{"compound": "YbZn2As2 (ytterbium zinc arsenide)", "space_group": "P-3m1", "method": "HSE06", "computed bandgap [eV]": 0.63}
{"compound": "ThMn3Al2 intermetallic", "space_group": "Cmmm", "method": "r2SCAN", "density [g/cc]": 6.92, "ΔE vs. competing phases [meV per atom]": -13, "cohesive energy per atom [eV/atom]": 4.10, "total DOS at the Fermi energy [per eV per atom]": 0.76}
{"compound": "Li2In3SbO8", "space_group": "P4_332", "method": "HSE06", "computed bandgap [eV]": 3.84}
{"compound": "SnSO4", "space_group": "Pnma", "method": "r2SCAN+rVV10", "average volume per atom [Å³ per atom]": 13.8, "experiment": "volume = 13.87 Å³/atom (diffraction)"}
{"compound": "CuTaS3 (copper tantalum sulfide)", "space_group": "Pnma", "method": "HSE06", "computed lowest direct bandgap [eV]": 1.15, "computed fundamental gap including spin–orbit effects [eV]": 1.13, "experiment": "optical gap = 1.0 eV (roughly, at an unstated temperature, by diffuse reflectance, on a powder), band gap = 1.24 eV (photoluminescence)"}
{"compound": "O1-nickel dioxide", "system": "Cu substituting for Ni", "method": "the study of a defect (r2SCAN+rVV10, along one configuration coordinate)", "full width at half maximum of the defect emission at 300 K [eV]": 0.28, "HR factor of the defect": 2.9}
{"compound": "Ni4Si", "space_group": "I4/m", "method": "r2SCAN", "computed bandgap [eV]": 0.00}
{"compound": "CsCuPdS5 (cesium copper palladium sulfide)", "space_group": "P2_1/m", "method": "r2SCAN+rVV10", "lightest principal electron mass [m_e]": 1.04, "heaviest principal electron mass [m_e]": 11.79, "conduction-band density of states effective mass [m_e]": 6.08, "splitting between the lowest and next conduction bands at the conduction band minimum [eV]": 0.03, "minimum energy separation to the next conduction band for states near the CBM [eV]": 0.00, "magnitude of the exchange splitting of the conduction band edge [eV]": 0.00}